Computed values

crystal; symmetry; system; method; remark; computed band gap [eV]; expt.
Be3CoSe4; P-43m; -; hybrid DFT (HSE06); -; 2.66; -
NaBiS2; R-3m; -; G0W0 with spin-orbit coupling; -; 1.72; NaBiS2 (alloy, Fm-3m): band gap 1.4 eV (nanostructure, optical absorption)
Hf5PtBi2; I4/mcm; -; r²SCAN+rVV10; -; 0.00; -
LaDyTi2O5S2; I4mm; start: r²SCAN; GW (G0W0@r²SCAN); 4f levels left out; 2.43; -
Eu2BN2Br; R-3m; -; hybrid DFT (HSE06); -; 1.68; -
ordered Cd0.5Zn0.5As2; Pc; -; DFT (r2SCAN); -; 1.21; -
W2Be2SiC4; P3m1; -; hybrid DFT (HSE06); -; 0.00; -
Ga3Ir4As3S6; R3; -; DFT (r2SCAN); -; 0.53; -
Li6WNiAs4; I222; -; DD-RSH-CAM with spin-orbit coupling; -; 1.00; -
NaScTi2O6; P312; -; PBE0; -; 5.54; -
Sr2La3Nb3O14; C2; -; hybrid DFT (HSE06); -; 4.26; -
CsSnBi; P-4m2; -; hybrid DFT (HSE06); -; 0.78; -
t-LaNbO4; -; -; hybrid DFT (HSE06); -; 5.78; LaNbO4 (monoclinic fergusonite, C2/c): band gap 4.35 eV (powder, UV-vis diffuse reflectance)
CoO(OH); R3m; -; GW (G0W0@r²SCAN); -; 2.66; -
AcN; P63mc; -; hybrid DFT (HSE06); -; 0.87; -
NaBiTeSe; R3m; -; HSE06+D3; -; 1.80; -
Cu3W2O9; Pnma; -; r²SCAN+U; -; 2.25; -
Co3IrO6; R3; -; hybrid DFT (HSE06); -; 2.03; -
chalcopyrite CuBSe2; -; -; DD-RSH-CAM with spin-orbit coupling; -; 2.56; -
Ge2SiAs2; C2/m; -; r²SCAN0; -; 2.22; -
ternary skutterudite Ge3Ir2Se3; R-3; -; hybrid DFT (HSE06); -; 1.44; -
LiVO3; C2/c; -; DD-RSH-CAM; -; 6.67; band gap 3.1 eV (powder, 295 K, diffuse reflectance)
MgSnO2F2; Pmmm; -; hybrid DFT (HSE06); -; 3.59; -
monoclinic GaAlO3; C2/m; -; hybrid DFT (HSE06); -; 5.15; GaAlO3 (alloy, R-3c): band gap 6.45 eV (film, XPS energy-loss onset)